Relaxed structures from a DFT study of Cu on Al's site in LaAlO3 (R-3c)

They can include metastable forms and reference structures, such as a clean host or a free molecule. Learned potentials proposed many of the starting structures, and made any amorphous part.

A periodic cell (Al15CuLa16O48, charge -2), relaxed in r2SCAN with forces of up to 0.14 eV/Å left:
80
Lattice="-5.3688 3.0997 8.7405 -5.3688 -3.0997 -8.7405 0 -6.1993 8.7405" pbc="T T T"
La -5.371 -3.097 -5.599
O -5.231 -4.631 -3.309
O -6.771 -2.421 -3.281
O -4.075 -2.19 -3.252
Al -5.369 -3.098 -2.196
La -5.372 -6.251 -1.066
O -6.641 -4.027 -1.123
O -3.957 -3.753 -1.102
O -5.537 -1.564 -1.081
La -8.094 -1.524 -1.062
La -2.637 -1.526 -1.07
O -6.784 -5.576 1.05
O -2.491 -3.069 1.027
O -7.82 -3.136 1.114
La -5.366 -3.103 1.063
O -4.174 -0.932 1.134
O -6.804 -0.606 1.072
O -5.087 -7.591 1.159
O -4.082 -5.19 1.155
O -9.4 -1.07 1.177
O -1.593 -0.592 1.203
Al -5.366 -6.149 2.212
Al -8.011 -1.577 2.212
Al -2.727 -1.574 2.211
O -6.658 -7.16 3.219
O -1.229 -2.202 3.231
La -8.094 -4.68 3.255
La -2.635 -4.673 3.263
O -5.622 -4.65 3.291
O -3.923 -2.559 3.255
O -9.256 -2.512 3.332
O -6.583 -2.132 3.275
O -8.247 0.012 3.262
La -5.373 0.052 3.258
O -3.963 -6.778 3.353
O -2.908 -0.06 3.375
Al -5.368 -3.1 4.363
O -7.831 -6.139 5.348
O -4.153 -4.07 5.448
O -1.483 -3.686 5.387
O -5.116 -1.549 5.431
O -6.773 0.576 5.367
La -5.364 -6.254 5.459
O -2.489 -6.212 5.46
O -9.508 -3.997 5.492
O -6.814 -3.643 5.468
La -8.104 -1.528 5.456
La -2.644 -1.519 5.465
O -4.081 0.961 5.504
Al -8.009 -4.626 6.511
Al -2.725 -4.621 6.509
Al -5.372 -0.051 6.51
O -9.14 -5.605 7.527
O -1.333 -5.12 7.543
O -3.93 -5.595 7.649
O -6.559 -5.268 7.586
O -2.917 -3.061 7.606
O -6.655 -1.012 7.565
O -5.653 1.386 7.564
O -8.243 -3.129 7.693
La -5.368 -3.096 7.661
O -3.953 -0.622 7.671
Al -5.367 -6.2 8.731
Al -8.053 -1.55 8.731
Al -2.684 -1.549 8.73
Cu -5.377 3.093 8.722
La -8.105 -4.679 9.789
La -2.64 -4.676 9.782
O -5.197 -4.637 9.802
O -6.782 -2.444 9.823
O -4.095 -2.171 9.845
La -5.362 0.055 9.787
Al -5.369 -3.102 10.914
O -6.661 -4.011 11.972
O -3.966 -3.779 11.999
O -5.508 -1.569 12.027
Al -8.052 -4.65 13.101
Al -2.685 -4.649 13.101
Al -5.368 -0.001 13.101
La -5.364 -3.101 14.317

A periodic cell (Al15CuLa16O48, atomic moments summing to 1.9 μB), relaxed in r2SCAN:
80
Lattice="-5.3688 3.0997 8.7405 -5.3688 -3.0997 -8.7405 0 -6.1993 8.7405" pbc="T T T"
La -5.369 -3.099 -5.486
Al -2.685 -1.55 -4.369
O -5.217 -4.644 -3.283
O -6.784 -2.45 -3.278
O -4.097 -2.189 -3.268
Al -5.369 -3.099 -2.187
La -5.37 -6.198 -1.088
O -6.639 -4.015 -1.101
O -3.952 -3.742 -1.091
O -5.531 -1.554 -1.087
La -8.054 -1.549 -1.083
La -2.687 -1.545 -1.085
Al -2.685 -4.65 0.001
Al -5.37 0 0.001
Cu -0.001 0 0.002
O -5.154 -7.705 1.117
O -6.786 -5.568 1.081
O -4.1 -5.261 1.116
O -7.875 -3.106 1.102
La -5.372 -3.103 1.091
O -2.512 -3.087 1.075
O -9.468 -0.977 1.122
O -4.124 -0.92 1.107
O -6.797 -0.629 1.09
O -1.48 -0.602 1.13
Al -5.372 -6.173 2.203
Al -8.031 -1.56 2.204
Al -2.705 -1.566 2.202
O -6.641 -7.124 3.261
O -3.956 -6.821 3.3
La -8.066 -4.654 3.278
La -2.671 -4.655 3.28
O -5.558 -4.649 3.288
O -9.301 -2.475 3.293
O -3.942 -2.493 3.273
O -6.618 -2.171 3.282
O -1.256 -2.19 3.267
O -8.224 0.002 3.274
La -5.37 0.014 3.277
O -2.861 -0.019 3.305
Al -5.369 -3.1 4.372
Al -0.001 -3.1 4.371
Al -2.685 1.55 4.371
O -7.879 -6.181 5.437
O -1.438 -3.725 5.449
O -6.783 0.621 5.442
La -5.371 -6.213 5.465
O -2.516 -6.202 5.469
O -9.483 -4.01 5.475
O -4.121 -4.03 5.461
O -6.797 -3.707 5.47
La -8.068 -1.544 5.462
O -5.181 -1.55 5.456
La -2.674 -1.546 5.465
O -4.098 0.924 5.481
Al -8.035 -4.634 6.541
Al -2.707 -4.64 6.539
Al -5.367 -0.026 6.539
O -9.26 -5.598 7.612
O -6.615 -5.28 7.635
O -1.271 -5.224 7.621
O -2.864 -3.094 7.641
O -6.639 -0.94 7.626
O -5.586 1.506 7.626
O -3.942 -5.571 7.652
O -8.227 -3.113 7.667
La -5.367 -3.099 7.651
O -3.953 -0.631 7.662
Al -2.685 -1.55 8.741
La -8.053 -4.656 9.827
O -5.208 -4.646 9.829
La -2.685 -4.65 9.826
O -6.788 -2.458 9.833
O -4.1 -2.185 9.843
La -5.371 -0.001 9.829
Al -5.37 -3.101 10.929
O -6.642 -4.011 12.01
O -3.955 -3.75 12.02
O -5.522 -1.556 12.025
La -5.371 -3.102 14.228

A periodic cell (Al15CuLa16O48, charge +2), relaxed in r2SCAN with forces of up to 0.20 eV/Å left:
80
Lattice="-5.3688 3.0997 8.7405 -5.3688 -3.0997 -8.7405 0 -6.1993 8.7405" pbc="T T T"
La -5.373 -3.096 -5.445
Al -2.686 -1.55 -4.369
O -5.228 -4.651 -3.277
O -6.78 -2.443 -3.282
O -4.089 -2.204 -3.274
Al -5.37 -3.097 -2.189
La -5.364 -6.15 -1.095
O -6.652 -3.993 -1.098
O -3.96 -3.761 -1.093
La -8.019 -1.579 -1.101
O -5.502 -1.55 -1.086
La -2.718 -1.568 -1.103
Al -2.685 -4.65 0
Al -5.37 0 0.002
Cu -0.003 -0.003 -0.002
O -5.157 -7.774 1.106
O -6.775 -5.557 1.084
O -4.1 -5.3 1.105
O -7.908 -3.092 1.099
La -5.366 -3.113 1.095
O -2.528 -3.084 1.079
O -9.519 -0.957 1.092
O -4.096 -0.904 1.101
O -6.795 -0.653 1.09
O -1.444 -0.573 1.101
Al -5.379 -6.148 2.215
Al -8.01 -1.564 2.218
Al -2.719 -1.587 2.215
O -6.647 -7.088 3.269
O -3.973 -6.853 3.276
La -2.686 -4.653 3.273
La -8.067 -4.648 3.283
O -5.536 -4.643 3.286
O -3.957 -2.471 3.277
O -9.322 -2.439 3.273
O -6.623 -2.189 3.279
O -1.273 -2.204 3.272
O -8.197 -0.003 3.272
La -5.358 0.015 3.278
O -2.818 -0.01 3.27
Al -5.371 -3.102 4.37
Al -0.001 -3.1 4.372
Al -2.684 1.549 4.371
O -7.923 -6.192 5.472
La -5.38 -6.213 5.467
O -2.543 -6.194 5.468
O -9.467 -3.995 5.474
O -4.116 -4.011 5.458
O -1.419 -3.758 5.473
O -6.785 -3.73 5.463
O -5.203 -1.561 5.453
La -8.049 -1.544 5.467
La -2.678 -1.549 5.458
O -6.765 0.655 5.464
O -4.092 0.891 5.472
Al -8.019 -4.615 6.529
Al -2.732 -4.635 6.524
Al -5.36 -0.055 6.521
O -9.295 -5.626 7.644
O -6.644 -5.299 7.643
La -5.373 -3.097 7.641
O -2.831 -3.107 7.644
O -6.636 -0.902 7.638
O -5.581 1.569 7.633
O -3.944 -5.549 7.654
O -1.222 -5.238 7.651
O -8.21 -3.116 7.661
O -3.968 -0.645 7.659
Al -2.685 -1.549 8.741
La -8.012 -4.628 9.845
O -5.234 -4.649 9.831
La -2.723 -4.624 9.845
O -6.775 -2.436 9.833
O -4.09 -2.207 9.838
La -5.374 -0.043 9.844
Al -5.369 -3.102 10.933
O -6.65 -3.995 12.019
O -3.96 -3.757 12.028
O -5.513 -1.55 12.022
La -5.37 -3.101 14.193

A periodic cell (Al15CuLa16O48, charge -1, atomic moments summing to 1 μB), relaxed in r2SCAN with forces of up to 0.23 eV/Å left:
80
Lattice="-5.3688 3.0997 8.7405 -5.3688 -3.0997 -8.7405 0 -6.1993 8.7405" pbc="T T T"
La -5.385 -3.083 -5.531
O -5.225 -4.624 -3.311
O -6.771 -2.425 -3.284
O -4.076 -2.183 -3.246
Al -5.367 -3.095 -2.192
La -5.377 -6.22 -1.067
O -6.652 -4.018 -1.129
O -3.965 -3.758 -1.096
O -5.541 -1.561 -1.076
La -8.074 -1.537 -1.084
La -2.655 -1.54 -1.091
Al -2.685 -4.646 -0.006
O -2.471 -3.051 1.018
O -6.781 -5.537 1.073
O -7.863 -3.093 1.083
La -5.368 -3.089 1.078
O -9.446 -0.98 1.107
O -4.125 -0.909 1.102
O -6.789 -0.614 1.096
O -5.097 -7.578 1.157
O -4.073 -5.176 1.171
O -1.485 -0.584 1.17
Al -5.361 -6.139 2.218
Al -8.04 -1.551 2.192
Al -2.701 -1.559 2.19
O -6.661 -7.125 3.238
O -3.945 -2.524 3.229
O -8.269 0.021 3.249
La -8.086 -4.652 3.27
La -2.65 -4.655 3.275
O -5.607 -4.644 3.302
O -9.301 -2.478 3.283
O -6.625 -2.151 3.283
O -1.259 -2.209 3.252
La -5.365 0.027 3.26
O -2.87 -0.038 3.333
O -3.965 -6.771 3.367
Al -2.684 -7.746 4.364
Al -5.369 -3.103 4.36
Al 0 -3.096 4.364
O -7.869 -6.155 5.396
O -4.11 -4.045 5.442
O -1.437 -3.711 5.446
O -5.131 -1.56 5.416
O -6.771 0.579 5.36
La -5.373 -6.221 5.469
O -2.469 -6.213 5.478
O -9.477 -3.981 5.476
O -6.794 -3.672 5.496
La -8.083 -1.54 5.454
La -2.658 -1.539 5.454
O -4.078 0.936 5.49
Al -8.036 -4.633 6.538
Al -2.697 -4.641 6.537
Al -5.375 -0.065 6.502
O -9.25 -5.609 7.561
O -3.947 -5.579 7.632
O -6.612 -5.285 7.625
O -1.292 -5.21 7.624
La -5.367 -3.107 7.645
O -2.872 -3.098 7.646
O -6.664 -1.019 7.559
O -5.637 1.374 7.565
O -8.265 -3.141 7.71
O -3.957 -0.656 7.654
Al -5.368 -6.195 8.735
Al -2.685 -1.545 8.735
La -2.664 -4.657 9.815
La -8.076 -4.648 9.819
O -5.194 -4.63 9.805
O -6.77 -2.432 9.822
La -5.359 0.027 9.793
O -4.087 -2.175 9.855
Al -5.371 -3.096 10.92
O -6.658 -4.009 11.979
O -3.97 -3.767 12.016
O -5.513 -1.567 12.04
Al -2.684 -4.646 13.104
La -5.357 -3.101 14.265
Cu -5.37 -3.101 17.471

A periodic cell (Al15CuLa16O48, charge +1, atomic moments summing to 0.9 μB), relaxed in r2SCAN with forces of up to 0.21 eV/Å left:
80
Lattice="-5.3688 3.0997 8.7405 -5.3688 -3.0997 -8.7405 0 -6.1993 8.7405" pbc="T T T"
La -5.362 -3.088 -5.469
Al -2.685 -1.551 -4.369
O -5.229 -4.645 -3.284
O -6.779 -2.439 -3.282
O -4.089 -2.197 -3.264
Al -5.37 -3.099 -2.189
La -5.373 -6.179 -1.086
O -6.652 -3.999 -1.104
O -3.963 -3.761 -1.092
La -8.036 -1.576 -1.084
O -5.514 -1.555 -1.084
La -2.694 -1.559 -1.108
Al -2.686 -4.649 0.001
Al -5.37 0 0.001
Cu -0.001 0 0.001
O -5.145 -7.706 1.132
O -6.775 -5.551 1.081
O -4.091 -5.253 1.128
O -7.89 -3.1 1.101
La -5.366 -3.098 1.101
O -2.501 -3.064 1.057
O -9.482 -0.971 1.099
O -4.082 -0.898 1.092
O -6.783 -0.646 1.098
O -1.417 -0.563 1.103
Al -5.369 -6.156 2.212
Al -8.023 -1.561 2.212
Al -2.71 -1.583 2.206
O -6.652 -7.086 3.276
O -3.966 -6.821 3.313
La -2.678 -4.652 3.281
La -8.068 -4.646 3.284
O -5.557 -4.64 3.289
O -9.309 -2.463 3.286
O -3.95 -2.48 3.266
O -6.625 -2.18 3.288
O -1.258 -2.193 3.255
O -8.222 0.003 3.266
La -5.37 0.006 3.275
O -2.817 -0.011 3.267
Al -5.369 -3.1 4.372
Al -0.001 -3.101 4.371
Al -2.685 1.549 4.371
O -6.773 0.622 5.429
O -7.925 -6.189 5.475
La -5.374 -6.208 5.466
O -2.52 -6.203 5.476
O -9.481 -4.007 5.488
O -4.114 -4.024 5.453
O -6.79 -3.721 5.475
O -1.432 -3.735 5.456
O -5.183 -1.559 5.453
La -2.676 -1.553 5.459
La -8.061 -1.549 5.458
O -4.088 0.888 5.465
Al -8.029 -4.617 6.536
Al -2.717 -4.638 6.531
Al -5.37 -0.044 6.53
O -9.321 -5.636 7.642
O -3.955 -5.556 7.644
O -1.258 -5.227 7.645
La -5.371 -3.102 7.638
O -2.847 -3.1 7.642
O -6.648 -0.949 7.614
O -5.592 1.506 7.61
O -6.657 -5.301 7.651
O -8.236 -3.136 7.686
O -3.964 -0.648 7.662
Al -2.685 -1.55 8.742
O -5.222 -4.645 9.826
La -2.702 -4.624 9.828
O -6.775 -2.439 9.831
O -4.088 -2.202 9.846
La -5.365 -0.022 9.827
La -8.039 -4.641 9.853
Al -5.37 -3.101 10.931
O -6.65 -4.002 12.008
O -3.962 -3.762 12.027
O -5.513 -1.555 12.026
La -5.381 -3.108 14.215

A periodic cell (Al15CuLa16O48, charge +2), relaxed in HSE06 with forces of up to 0.11 eV/Å left:
80
Lattice="-5.3688 3.0997 8.7405 -5.3688 -3.0997 -8.7405 0 -6.1993 8.7405" pbc="T T T"
La -5.368 -3.099 -5.446
Al -2.685 -1.55 -4.37
O -5.209 -4.647 -3.284
O -6.787 -2.454 -3.283
O -4.098 -2.181 -3.271
Al -5.369 -3.099 -2.19
La -5.353 -6.143 -1.101
O -6.646 -4.008 -1.102
O -3.954 -3.75 -1.091
La -8.018 -1.59 -1.096
O -5.522 -1.552 -1.089
La -2.737 -1.563 -1.097
Al -2.685 -4.65 0.001
Al -5.37 -0.001 0.001
Cu -0.001 -0.001 0.001
O -5.122 -7.797 1.078
O -6.774 -5.575 1.079
O -4.112 -5.28 1.112
O -7.889 -3.087 1.097
La -5.37 -3.098 1.098
O -2.508 -3.076 1.075
O -9.56 -0.969 1.072
O -4.1 -0.914 1.104
O -6.81 -0.631 1.089
O -1.429 -0.529 1.083
Al -5.382 -6.14 2.225
Al -7.998 -1.567 2.225
Al -2.726 -1.592 2.22
O -6.632 -7.117 3.26
O -3.964 -6.836 3.271
La -2.679 -4.66 3.281
La -8.064 -4.648 3.282
O -5.564 -4.641 3.291
O -9.311 -2.463 3.261
O -3.945 -2.502 3.277
O -6.609 -2.169 3.287
O -1.262 -2.181 3.265
O -8.227 -0.007 3.269
La -5.363 0.006 3.28
O -2.841 -0.015 3.269
Al -5.37 -3.1 4.371
Al -0.001 -3.1 4.371
Al -2.685 1.55 4.371
O -7.898 -6.186 5.473
La -5.377 -6.207 5.463
O -2.512 -6.193 5.473
O -9.477 -4.02 5.477
O -4.131 -4.03 5.456
O -6.794 -3.698 5.466
O -1.428 -3.738 5.481
O -5.175 -1.56 5.45
La -2.674 -1.553 5.461
La -8.061 -1.541 5.462
O -6.776 0.636 5.471
O -4.107 0.916 5.482
Al -8.013 -4.608 6.522
Al -2.741 -4.633 6.517
Al -5.357 -0.061 6.517
O -6.639 -5.284 7.639
La -5.369 -3.098 7.645
O -2.85 -3.114 7.645
O -6.628 -0.919 7.63
O -9.311 -5.671 7.66
O -3.93 -5.567 7.654
O -1.18 -5.231 7.67
O -8.231 -3.124 7.668
O -3.964 -0.624 7.663
O -5.617 1.596 7.664
Al -2.686 -1.55 8.741
La -8.002 -4.636 9.841
O -5.218 -4.648 9.831
La -2.721 -4.609 9.838
O -6.785 -2.45 9.834
O -4.093 -2.191 9.845
La -5.387 -0.057 9.841
Al -5.37 -3.101 10.933
O -6.641 -4.019 12.014
O -3.952 -3.746 12.025
O -5.531 -1.553 12.027
La -5.37 -3.102 14.189

A periodic cell (Al15CuLa16O48, charge +1, net moment 1 μB), relaxed in HSE06:
80
Lattice="-5.3688 3.0997 8.7405 -5.3688 -3.0997 -8.7405 0 -6.1993 8.7405" pbc="T T T"
La -5.37 -3.086 -5.463
Al -2.685 -1.55 -4.369
O -5.199 -4.641 -3.29
O -6.789 -2.459 -3.284
O -4.099 -2.172 -3.26
Al -5.37 -3.1 -2.188
La -5.367 -6.168 -1.085
O -6.644 -4.021 -1.109
O -3.953 -3.742 -1.09
La -8.035 -1.585 -1.089
O -5.543 -1.556 -1.082
La -2.71 -1.559 -1.103
Al -2.685 -4.65 0.001
Al -5.37 0 0.001
Cu -0.001 0 0.001
O -5.112 -7.705 1.119
O -6.783 -5.57 1.078
O -4.098 -5.229 1.135
O -7.869 -3.093 1.096
La -5.372 -3.099 1.094
O -2.477 -3.06 1.056
O -9.507 -0.981 1.086
O -4.09 -0.919 1.091
O -6.794 -0.621 1.104
O -1.403 -0.528 1.093
Al -5.369 -6.159 2.211
Al -8.023 -1.559 2.21
Al -2.713 -1.586 2.209
O -6.638 -7.115 3.272
O -3.953 -6.801 3.313
La -8.066 -4.652 3.277
La -2.674 -4.659 3.283
O -5.583 -4.641 3.292
O -9.302 -2.486 3.276
O -3.942 -2.507 3.262
O -6.615 -2.157 3.292
O -1.251 -2.172 3.255
O -8.253 0.001 3.266
La -5.363 0.011 3.28
O -2.843 -0.016 3.266
Al -5.37 -3.1 4.371
Al -0.001 -3.1 4.371
Al -2.685 1.55 4.371
O -5.156 -1.559 5.45
O -6.786 0.601 5.429
O -7.896 -6.184 5.477
La -5.376 -6.211 5.463
O -2.486 -6.201 5.476
O -9.488 -4.028 5.487
O -4.124 -4.043 5.45
O -6.797 -3.693 5.48
O -1.437 -3.714 5.467
La -8.066 -1.541 5.459
La -2.674 -1.548 5.465
O -4.101 0.915 5.471
Al -8.026 -4.614 6.533
Al -2.716 -4.641 6.532
Al -5.37 -0.041 6.531
O -9.336 -5.672 7.65
O -3.945 -5.579 7.638
La -5.368 -3.101 7.647
O -2.871 -3.107 7.646
O -6.641 -0.971 7.607
O -5.627 1.505 7.624
O -6.65 -5.281 7.651
O -1.232 -5.219 7.657
O -8.262 -3.139 7.686
O -3.956 -0.63 7.664
Al -2.685 -1.55 8.741
La -8.029 -4.64 9.845
O -5.196 -4.643 9.824
La -2.704 -4.615 9.832
O -6.786 -2.458 9.832
La -5.372 -0.032 9.827
O -4.095 -2.179 9.851
Al -5.37 -3.1 10.931
O -6.64 -4.028 12.002
O -3.951 -3.74 12.027
O -5.54 -1.558 12.032
La -5.369 -3.114 14.206

A periodic cell (Al15CuLa16O48, net moment 2 μB), relaxed in HSE06:
80
Lattice="-5.3688 3.0997 8.7405 -5.3688 -3.0997 -8.7405 0 -6.1993 8.7405" pbc="T T T"
La -5.369 -3.1 -5.483
Al -2.685 -1.55 -4.369
O -5.188 -4.641 -3.287
O -6.795 -2.47 -3.278
O -4.108 -2.163 -3.264
Al -5.369 -3.099 -2.187
La -5.368 -6.194 -1.088
O -6.628 -4.039 -1.105
O -3.942 -3.724 -1.091
La -8.051 -1.556 -1.084
O -5.557 -1.558 -1.083
La -2.691 -1.548 -1.086
Al -2.685 -4.65 0.001
Al -5.37 0 0.001
Cu -0.001 -0.001 0
O -5.128 -7.711 1.105
O -6.796 -5.587 1.081
O -4.111 -5.236 1.12
O -7.849 -3.103 1.097
La -5.37 -3.099 1.096
O -2.486 -3.084 1.071
O -9.486 -0.99 1.115
O -4.133 -0.937 1.106
O -6.809 -0.604 1.094
O -1.483 -0.573 1.128
Al -5.371 -6.18 2.2
Al -8.036 -1.558 2.2
Al -2.701 -1.562 2.199
O -6.63 -7.151 3.256
O -3.944 -6.803 3.3
La -8.064 -4.654 3.281
O -5.585 -4.655 3.29
La -2.675 -4.654 3.282
O -9.291 -2.5 3.288
O -3.931 -2.516 3.268
O -6.608 -2.151 3.28
O -1.243 -2.17 3.266
O -8.252 -0.001 3.278
La -5.369 0.011 3.278
O -2.888 -0.022 3.308
Al -5.37 -3.1 4.371
Al -0.001 -3.1 4.371
Al -2.685 1.55 4.371
O -7.852 -6.178 5.434
O -6.795 0.603 5.442
La -5.37 -6.21 5.464
O -2.487 -6.199 5.465
O -9.496 -4.03 5.476
O -4.131 -4.049 5.461
O -6.808 -3.683 5.474
O -1.448 -3.7 5.455
La -8.064 -1.545 5.461
O -5.154 -1.545 5.452
La -2.675 -1.547 5.462
O -4.109 0.951 5.487
Al -8.038 -4.637 6.543
Al -2.704 -4.641 6.542
Al -5.368 -0.021 6.542
O -9.257 -5.626 7.614
O -3.931 -5.596 7.649
O -6.606 -5.263 7.636
O -1.254 -5.209 7.626
La -5.369 -3.101 7.647
O -2.89 -3.097 7.645
O -6.628 -0.965 7.622
O -5.611 1.51 7.636
O -8.253 -3.116 7.672
O -3.943 -0.613 7.661
Al -2.685 -1.55 8.742
La -8.048 -4.652 9.829
O -5.183 -4.642 9.825
La -2.688 -4.643 9.827
O -6.798 -2.476 9.834
O -4.112 -2.16 9.847
La -5.372 -0.004 9.83
Al -5.37 -3.101 10.929
O -6.631 -4.036 12.006
O -3.944 -3.73 12.02
O -5.551 -1.559 12.029
La -5.369 -3.101 14.225

A periodic cell (Al15CuLa16O48, charge -1, net moment 1 μB), relaxed in HSE06 with forces of up to 0.11 eV/Å left:
80
Lattice="-5.3688 3.0997 8.7405 -5.3688 -3.0997 -8.7405 0 -6.1993 8.7405" pbc="T T T"
La -5.384 -3.087 -5.532
O -5.195 -4.622 -3.316
O -6.779 -2.447 -3.288
O -4.088 -2.157 -3.243
Al -5.367 -3.097 -2.193
La -5.373 -6.221 -1.063
O -6.636 -4.049 -1.132
O -3.953 -3.736 -1.094
O -5.574 -1.567 -1.075
La -8.074 -1.547 -1.085
La -2.663 -1.544 -1.089
Cu -5.368 -9.294 -0.005
O -2.449 -3.051 1.015
O -6.79 -5.555 1.072
O -7.838 -3.093 1.078
La -5.372 -3.081 1.085
O -9.456 -1 1.103
O -4.136 -0.925 1.102
O -6.799 -0.587 1.101
O -5.074 -7.57 1.154
O -4.08 -5.147 1.177
O -1.495 -0.559 1.174
Al -5.359 -6.138 2.218
Al -8.044 -1.55 2.187
Al -2.697 -1.555 2.186
O -6.649 -7.154 3.234
O -3.935 -2.54 3.226
La -8.082 -4.658 3.271
O -5.628 -4.642 3.311
La -2.65 -4.646 3.281
O -9.294 -2.509 3.272
O -1.248 -2.186 3.257
O -6.619 -2.133 3.285
O -8.295 0.017 3.255
La -5.369 0.023 3.262
O -2.901 -0.04 3.336
O -3.951 -6.75 3.367
Al -5.368 -3.094 4.366
O -7.836 -6.154 5.392
O -4.118 -4.058 5.444
La -8.087 -1.549 5.447
O -5.109 -1.545 5.421
O -6.787 0.556 5.36
La -5.367 -6.218 5.465
O -2.442 -6.21 5.472
O -9.489 -4.008 5.47
O -6.801 -3.653 5.502
O -1.443 -3.685 5.455
La -2.653 -1.535 5.456
O -4.088 0.961 5.494
Al -8.04 -4.638 6.541
Al -2.693 -4.644 6.54
Al -5.378 -0.05 6.513
O -9.243 -5.635 7.552
O -3.939 -5.606 7.626
O -6.601 -5.268 7.625
O -1.281 -5.195 7.624
La -5.367 -3.111 7.645
O -2.899 -3.101 7.648
O -6.657 -1.045 7.55
O -5.664 1.381 7.577
O -8.289 -3.142 7.712
O -3.947 -0.638 7.655
Al -5.369 -6.197 8.733
Al -8.053 -1.547 8.734
Al -2.684 -1.547 8.733
La -8.078 -4.65 9.815
O -5.164 -4.628 9.802
La -2.661 -4.647 9.812
O -6.785 -2.459 9.823
La -5.365 0.025 9.791
O -4.101 -2.146 9.86
Al -5.37 -3.097 10.92
O -6.65 -4.038 11.968
O -3.957 -3.747 12.013
O -5.542 -1.572 12.043
Al -8.053 -4.647 13.104
Al -2.684 -4.647 13.104
Al -5.369 0.003 13.104
La -5.354 -3.107 14.255

A periodic cell (Al15CuLa16O48, charge -2), relaxed in HSE06:
80
Lattice="-5.3688 3.0997 8.7405 -5.3688 -3.0997 -8.7405 0 -6.1993 8.7405" pbc="T T T"
La -5.373 -3.101 -5.61
O -5.203 -4.626 -3.313
O -6.782 -2.442 -3.28
O -4.086 -2.164 -3.247
Al -5.368 -3.099 -2.196
La -5.376 -6.251 -1.063
O -6.625 -4.057 -1.126
O -3.941 -3.726 -1.101
O -5.572 -1.568 -1.077
La -8.093 -1.526 -1.057
La -2.64 -1.532 -1.067
O -6.797 -5.597 1.05
O -2.464 -3.068 1.023
O -7.795 -3.137 1.111
La -5.364 -3.099 1.069
O -4.189 -0.949 1.134
O -6.814 -0.581 1.075
O -5.07 -7.583 1.154
O -4.088 -5.163 1.161
O -9.407 -1.088 1.177
O -1.603 -0.576 1.206
Al -5.363 -6.152 2.209
Al -8.015 -1.578 2.21
Al -2.725 -1.57 2.208
O -6.647 -7.189 3.211
O -3.914 -2.575 3.249
O -1.214 -2.18 3.227
La -8.096 -4.686 3.259
O -5.64 -4.655 3.293
La -2.632 -4.674 3.268
O -9.246 -2.536 3.332
O -6.576 -2.116 3.272
O -8.276 0.012 3.263
La -5.376 0.052 3.262
O -3.953 -6.757 3.357
O -2.934 -0.064 3.382
Al -5.368 -3.1 4.359
O -7.804 -6.137 5.34
O -4.162 -4.084 5.448
O -1.492 -3.664 5.387
O -5.096 -1.546 5.427
O -6.784 0.557 5.364
La -5.361 -6.251 5.459
O -2.458 -6.212 5.459
O -9.524 -4.02 5.494
O -6.822 -3.625 5.471
La -8.105 -1.526 5.452
La -2.641 -1.515 5.463
O -4.09 0.99 5.511
Al -8.011 -4.63 6.512
Al -2.722 -4.621 6.51
Al -5.374 -0.049 6.511
O -9.13 -5.622 7.52
O -1.328 -5.107 7.542
O -3.92 -5.619 7.646
O -6.546 -5.25 7.586
O -2.943 -3.061 7.609
O -6.648 -1.038 7.558
O -5.671 1.38 7.568
O -8.271 -3.132 7.697
La -5.372 -3.1 7.653
O -3.94 -0.601 7.671
Al -5.368 -6.199 8.731
Al -8.052 -1.551 8.731
Al -2.685 -1.55 8.73
La -8.102 -4.672 9.786
La -2.644 -4.672 9.778
O -5.164 -4.631 9.798
O -6.795 -2.475 9.822
O -4.113 -2.141 9.848
La -5.36 0.052 9.783
Al -5.369 -3.101 10.918
O -6.65 -4.036 11.97
O -3.954 -3.757 12.003
O -5.534 -1.574 12.037
Al -2.684 -4.65 13.101
Al -8.053 -4.65 13.101
Al -5.369 0 13.101
La -5.361 -3.098 14.33
Cu -5.374 -3.104 17.464

A periodic cell (Al15CuLa16O48, charge +2), relaxed in DD-RSH-CAM with forces of up to 0.12 eV/Å left:
80
Lattice="-5.3688 3.0997 8.7405 -5.3688 -3.0997 -8.7405 0 -6.1993 8.7405" pbc="T T T"
La -5.357 -3.096 -5.465
Al -2.689 -1.553 -4.373
O -5.202 -4.652 -3.275
O -6.794 -2.461 -3.289
O -4.097 -2.206 -3.276
Al -5.37 -3.102 -2.192
O -6.654 -4.002 -1.099
O -3.964 -3.742 -1.068
La -2.704 -1.586 -1.08
O -5.52 -1.545 -1.104
La -5.339 -6.104 -1.025
La -8.01 -1.618 -1.033
O -5.169 -7.726 1.085
O -6.787 -5.579 1.092
O -4.093 -5.264 1.123
O -7.877 -3.113 1.11
La -5.363 -3.081 1.114
O -2.502 -3.089 1.097
O -9.451 -0.942 1.057
O -4.11 -0.926 1.096
O -6.784 -0.643 1.093
O -1.432 -0.61 1.121
Al -5.373 -6.17 2.21
Al -2.714 -1.568 2.206
Al -8.043 -1.548 2.192
La -2.706 -4.667 3.217
La -8.053 -4.62 3.225
O -9.333 -2.438 3.243
O -3.977 -6.844 3.291
O -5.534 -4.637 3.277
O -3.977 -2.466 3.266
O -6.651 -2.174 3.298
O -8.231 0.007 3.257
La -5.393 -0.006 3.264
O -2.847 -0.016 3.272
O -6.667 -7.056 3.357
O -1.317 -2.242 3.379
Al -10.661 -3.077 4.336
Al -2.71 1.474 4.343
Al -5.37 -3.102 4.372
O -6.778 0.627 5.424
O -7.947 -6.192 5.511
La -5.303 -6.22 5.485
O -2.559 -6.204 5.469
O -9.486 -3.991 5.46
O -4.075 -4.016 5.454
O -1.402 -3.772 5.484
O -6.795 -3.743 5.458
O -5.202 -1.559 5.474
La -8.051 -1.525 5.456
La -2.729 -1.488 5.483
O -4.082 0.89 5.476
Al -5.384 -0.014 6.546
Al -2.756 -4.673 6.59
Al -8.023 -4.559 6.571
O -9.216 -5.683 7.475
O -1.194 -5.164 7.512
O -6.594 -5.254 7.642
O -2.865 -3.092 7.635
O -6.659 -0.926 7.624
O -5.606 1.523 7.622
O -3.917 -5.576 7.685
O -8.238 -3.111 7.683
La -5.37 -3.081 7.67
O -3.972 -0.635 7.679
Al -5.365 -6.195 8.744
Al -2.69 -1.565 8.745
Al -8.045 -1.546 8.745
La -2.714 -4.648 9.839
O -6.78 -2.453 9.828
La -5.369 -0.009 9.81
La -8.016 -4.652 9.855
O -5.201 -4.653 9.852
O -4.094 -2.192 9.851
Al -5.367 -3.096 10.935
O -6.661 -4.001 12.001
O -3.948 -3.749 12.039
O -5.531 -1.547 12.027
La -5.396 -3.151 14.177
Cu -5.365 -3.109 17.448
